DFT results

compound & symmetry & system & functional & remark & result & measured \\
\hline
MoS2 & - & sheet, -1.6% biaxial strain in its plane & DFT-PBE & - & lowest q = 0 optical phonon frequency ν$_{opt}$ (minus sign if imaginary) 282.4 cm^-1 & - \\
LiBaGaF6 & P-31m & - & LAK & doubtful: it includes the strain energy of another functional's geometry & configurational energy (P-31c ordering taken as zero) 334.4 meV atom⁻¹ & - \\
silver antimony selenide & P4/mmm & - & DFT-PBE & - & V/N 24.0 Å^3/atom & - \\
Sn5S8Se2 & P-3m1 & P-3m1 order with 20% unlike pairs & DFT (LDA) & - & theoretical band gap 0.73 eV & SnS1.6Se0.4 (alloy, P-3m1): band gap 1.9 eV (300 K, piezoreflectance) \\